Simulation summary

HSE06@PBE gives LuTaO₄ (space group P4̄m2) (under an applied pressure of 6 GPa) a calculated band gap of 4.50 eV.
GGA-PBE gives an isolated sheet of AgBr (constrained to the AgI lattice) a calculated band gap of 2.00 eV.
HSE06@PBE predicts that AlGe₂TaO₆ (space group P4/mmm) has a calculated band gap of 2.40 eV.
GGA-PBEsol predicts that PdNi3GeSi3 (space group Pm) (-0.75% biaxial strain in the (100) plane) has a calculated band gap of 0.00 eV.
GW (G₀W₀@PBE) predicts that LiBaCl₃ (space group Pm3̄m) has a calculated band gap of 6.54 eV.
LDA (VWN) gives rock-salt ThN a calculated band gap of 0.00 eV.
PW91 predicts that an isolated sheet of ZrMoSe₄ (+2% in-plane uniaxial strain perpendicular to the shortest lattice vector) has a calculated band gap of 0.00 eV.
As measured, unstrained Cs2SnCl6 (vacancy-ordered double perovskite, Fm-3m) has a band gap of 3.9 eV. GGA-PBEsol predicts that vacancy-ordered double perovskite Cs₂SnCl₆ (uniaxial strain ε = +0.8% along [001]) has a calculated band gap of 2.59 eV.
As measured, SiC (phase not stated) has a band gap of 2.3 eV (298 K, one of two polymorphs). revPBE gives rock-salt SiC (space group Fm3̄m) a calculated band gap of 0.00 eV.
GFN1-xTB (tight binding) predicts that NbWS₃Se (space group P3m1) (under biaxial strain of +2.4% in the (0001) plane) has a calculated band gap of 0.00 eV.
HSE06@PBE predicts that Hf₂ZrGeSi₂N₈ (space group C2) (uniaxial strain ε = +1% along [010]) has a calculated band gap of 3.00 eV.
In experiments on unstrained CuAl0.5Ga0.5O2 (alloy, R-3m), the band gap is 2.84 eV (optical absorption). WC gives Cu₂AlGaO₄ (space group P3̄m1) (under biaxial strain of -3% in the (0001) plane) a calculated band gap of 1.25 eV.
GW (G₀W₀@PBE) gives Li₂TaNbO₆ (space group P4/m) a calculated band gap of 3.08 eV.
DFT-LDA gives CrNiAs (space group P6̄2m) a calculated band gap of 0.00 eV.
In the lab, In3AlP4 (alloy, P63mc) shows a band gap of 2.05 eV (nanostructure, 300 K, cathodoluminescence). GW (G₀W₀@PBEsol) gives In₃AlP₄ (space group P4̄3m) a calculated band gap of 1.73 eV.
Experiment gives BaTiO3 (perovskite) a band gap of 3.2 eV (approximate, undoped). r²SCANh gives rhombohedral BaTiO₃ a calculated band gap of 3.51 eV.
When unstrained MgSiO3 (enstatite, Pbca) is measured, the band gap is 8.8 eV (300 K, normal-incidence specular reflectance). HSE06@PBE gives MgSiO₃ (space group R32) (+2.4% uniaxial deformation along [11̄00], cell otherwise fixed) a calculated band gap of 6.45 eV.
mBJ predicts that In₂AlAs₂Sb (space group Imm2) has a calculated band gap of 0.55 eV.
HSE03 predicts that MgSnV2O8 (space group Amm2) has a calculated band gap of 1.92 eV.
GGA-PBE predicts that CuInSn (space group I4mm) (under an applied pressure of 1 GPa) has a calculated band gap of 0.00 eV.
HSE predicts that Mg₂TeS (space group P4̄m2) has a calculated band gap of 2.47 eV.
GGA-PBE predicts that GaAl₂Sb₃ (space group P3m1) (uniaxial strain ε = +1.2% along [0001]) has a calculated band gap of 0.34 eV.
HSE06@PBE gives In₈Se₇S (space group P3m1) a calculated band gap of 0.91 eV.
Measurements on unstrained WO3 (P21/c) find a band gap of 2.76 eV. GW (G₀W₀@LDA) gives WO3 (space group Pm-3m) (+2% biaxial strain in the (110) plane, other dimensions held) a calculated band gap of 1.06 eV.
DFT-LDA predicts that Li₂ZrMoO₆ (space group R3) has a calculated band gap of 2.56 eV.
GGA-PBEsol predicts that In₂AlSb₃ (space group I4̄m2) has a calculated band gap of 0.18 eV.
HSE06@PBE predicts that Ga₄TeSe₃ (space group P3m1) (uniaxial strain ε = -1.5% along [11̄00]) has a calculated band gap of 1.20 eV.
RPBE predicts that BaCaTi₂O₆ (space group Imm2) has a calculated band gap of 2.39 eV.
r²SCAN gives MoCo₂Al (space group Fm3̄m) (uniaxial strain ε = +1.5% along [001]) a calculated band gap of 0.00 eV.
GGA-PBE gives PtSi₂C₂Sn (space group Imm2) a calculated band gap of 0.00 eV.
r²SCAN gives Mg2TiSiO6 (space group R3) (+3% uniaxial strain along [0001], other dimensions held) a calculated band gap of 3.74 eV.
mBJ gives HfZrO₄ (space group P2₁/c) a calculated band gap of 4.80 eV.